First-principles data

Stillinger-Weber (force field) predicts that ordered Cd₀.₂₅Hg₀.₂₅Zn₀.₅Se (No. 6) has a cell volume per atom of 25 Å³/atom.
DFT-r2SCAN gives RhNi₇V₈ (No. 44) a DOS within ~0.4 eV of EF of 1.182 states/eV per atom.
DFT-HSE06 predicts that the (110) surface of Ti5Ni3 (P4/mmm) (6.3 Å film) has a DOS within ~0.2 eV of EF of 0.705 states/eV per atom.
DFT-PBEsol gives a (001)-oriented surface of CuNi₄Se₈ (No. 216) (14.8 Å thin film) an E_vac − EF of 5.2 eV.
DFT-HSE06 predicts that Cu₂MgSiS₂Se₂ (No. 42) has a theoretical smallest direct gap of 2.399 eV.
r2SCAN+D3(BJ) gives a (010)-oriented surface of CdTe (No. 61) (18.4 Å thin film) a theoretical smallest direct gap of 1.679 eV. In the lab, bulk CdTe (zincblende, F-43m) shows a band gap of 1.56 eV (300 K).
DFT-PBEsol gives Re incorporated on the Ru sublattice (Re_Ru) in Ru₂SrO₆ (No. 162) (site fraction 1/6) (remark: doubtful: the cells may be in different spin or electronic states, so their differences needn't come from the stated change) a substitution energy of -2.7 eV.
TM predicts that GaV₂C (No. 160) (remark: doubtful: it includes the strain energy of another functional's geometry) has a ΔHf of -0.6 eV/atom.
DFT-PBEsol predicts that the (110) surface of MgWRh2 (P4/mmm) (6.1 Å film) has a DOS within ~0.2 eV of EF of 0.691 states/eV per atom.
rVV10 predicts that V substituting for Mo in 2H-MoTe2 (P63/mmc) (1 in 8) (remark: doubtful: the moment doesn't fit the electron count, so bands are partly filled on this k-mesh) has a theoretical largest gap near EF of 0.454 eV and a theoretical gap between the highest occupied and lowest unoccupied levels of 0.000 eV. Experimentally, undoped MoTe2 (2H, P63/mmc) has a band gap of 0.88 eV (300 K, infrared measurement at ambient conditions).
DFT-r2SCAN predicts that a (101)-oriented surface of AlAgLa₄ (No. 123) (10.9 Å thin film) has a surface energy of 0.9 J m⁻².
DFT-HSE06 gives neutral P on the Zn site (P_Zn) in ZnPd₅P (No. 123) (calculated in a cell of 28 atoms) a DOS within ~0.4 eV of EF of 0.245 states/eV per atom.
DFT-r2SCAN gives CsCl-type FeSi a VRH Poisson's ratio of 0.291, a longitudinal sound speed in the polycrystalline material of 8.030 km/s, a S-wave velocity of the polycrystalline material of 4.362 km/s and a θD from the mean sound velocity of 668.9 K. In the lab, FeSi (P213) shows a Debye temperature of 690 K (from elastic constants, ultrasonic elastic constants).
DFT-PBEsol predicts that a neutral La vacancy (next to 1 Sb, 3 Se and 2 Sn) in La4SnSbSe2 (P2/m) (32-atom cell) has a DOS within ~0.4 eV of EF of 0.454 states/eV per atom.
HSE06+D3(BJ) predicts that Si incorporated on the In sublattice (Si_In) (site 4 of 4) in ordered InSe₀.₇₅S₀.₂₅ (No. 25) (site fraction 1/16) (remark: doubtful: a missing or small moment may come from starting with too little spin, or none) has a net spin magnetisation per cell of 0.000 μB and a maximum local spin moment of 0.000 μB.
DFT-PBEsol gives Sc₃NO₃ (No. 11) a cell volume per atom of 11 Å³/atom.